At the optB88-vdW level, monoclinic HfTiIr2Si4 (space group Pm) shows an average DOS within approximately ±0.2 eV of the Fermi level of 0.541 states/eV per atom.
At the r2SCAN level, CdSc2O4 (space group Fd-3m) shows a calculated Eg (direct) of 3.444 eV.
At the PBEsol level, trigonal NbSi5C6 (space group P3m1) (-0.8% (0001) biaxial strain) shows an average DOS within approximately ±0.4 eV of the Fermi level of 0.202 states/eV per atom, a strain energy of 2.768 meV atom⁻¹ and an average in-plane stress (σxx + σyy)/2 (tensile > 0) of -4.379 GPa.
According to PET-OMAD-S (machine-learned potential), Rb3TiF7 (space group P4/mbm) (-1% uniaxial strain along [100]) has a mean atomic volume of 17.6 Å³ per atom. Measurements on unstrained Rb3TiF7 (P4/mbm) find a volume of 18.28 Å³/atom (diffraction).
At the PBEsol level, trigonal HfSi5C5Sn (space group P3m1) shows a crystal density of 5.341 g/cm3, an avg. NN distance rNN of 1.963 Å, a lattice constant a of 3.150 Å, a unit cell dimension c of 18.00 Å and a Hf-site bond length averaged over the 4 nearest neighbours of 2.764 Å.
At the LDA level, Sb2TeSe (space group P3m1) (+2% biaxial strain in the (0001) plane) shows a calculated VBM–CBM gap of 0.00 eV.
At the r2SCAN level, tetragonal InAlP2 (space group P-4m2) shows a G_VRH of 41.73 GPa, a Young's modulus E in the Hill approximation of 106.5 GPa, a second-order elastic constant C11 of 144.5 GPa, a second-order elastic constant C12 of 33.70 GPa and a second-order elastic constant C13 of 60.27 GPa.
At the PBE level, monoclinic Co2PAsSe6 (space group Cm) (remark: doubtful: it includes the strain energy of another functional's geometry) shows a ΔHf of -0.18 eV/atom.